Calculated properties

(0 1 0)-oriented InSb2Zr surface (space group Amm2, #38), 7.9 Å film
functional: AM05
remark: doubtful: it includes the strain energy of another functional's geometry
surface energy γ: 0.88 J m-2

Ag2BiSnTe4 (space group P2/m, #10), W_Bi center, 1 in 4
functional: r2SCAN meta-GGA
remark: doubtful: a missing or small moment may come from starting with too little spin, or none
average distance from the impurity site to the 6 nearest atoms: 2.764 Å
relative variation of the volume per atom: -1.487 %

Mo3S7TaTe (space group P3m1, #156), Sb_S center (site 1 of 7), 1 in 28
functional: rVV10
DOS near E_F (about ±0.4 eV): 0.219 states/eV per atom

IrKLi6O6 (space group R-3m, #166), V_O^0 center, 28-atom cell
functional: optB88-vdW
DOS near E_F (about ±0.4 eV): 0.330 states/eV per atom
electron spin polarization in an energy window around E_F: -72.35 %
net spin magnetisation per cell: 4.001 μB
highest spin moment of any atom: 1.350 μB

(10-10)-oriented Al3Hf2Ti surface (space group P6_3/mmc, #194), 9.2 Å film
functional: r2SCAN+SOC
electron work function: 3.99 eV

MgTiCuIn (space group P4mm), (110) surface, 4.3 Å film
functional: HSE06 hybrid DFT
electron work function: 3.84 eV

Ba2LaO6Ru (space group P-1, #2)
functional: B1WC
remark: not the ground state
calculated largest eigenvalue gap in the neighborhood of the Fermi level: 1.858 eV
calculated highest occupied to lowest unoccupied eigenvalue gap: 1.858 eV
highest spin moment of any atom: 2.108 μB
experiment: ordered moment = 1.96 μB (powder, for Ru, neutron diffraction)

(1 0 1)-oriented AmClO surface (space group P4/nmm, #129), 10.2 Å film
functional: r2SCAN meta-GGA
surface energy γ: 0.88 J m-2